compound & symmetry & system & measured & method & volume [Å³/atom] \\
\hline
rock salt hafnium nitride & Fm$\bar{3}$m, #225 & - & volume = 11.53 Å³/atom (diffraction) & PBE & 11.7 \\
CaHfNi$_{4}$Si$_{4}$ & C2/m, #12 & +1% uniaxial strain along [100] & - & PBEsol & 14.0 \\
CdI2-type tin diselenide & - & +3% uniaxial strain along [1-100] & unstrained SnSe2 (P-3m1): volume = 25.73 Å³/atom (diffraction) & SevenNet-0+D3(BJ) (machine-learned potential) & 25.1 \\
Hf$_{2}$KO$_{6}$Sc & Amm2, #38 & - & - & PBE & 14.0 \\
2H-aluminum nitride & - & - & volume = 10.43 Å³/atom (diffraction) & r2SCAN+rVV10 & 10.4 \\
ordered Ba$_{0.5}$Ca$_{0.5}$TiO$_3$ & P4/mmm & - & - & PW91 & 12.4 \\
In3Ga2P4As & R3m & - & - & PBE+D3 & 24.7 \\
Ge$_{3}$KP$_{3}$ & Pmc2$_{1}$, #26 & +1.2% biaxial strain in the (001) plane & - & BLYP+D3 & 26.8 \\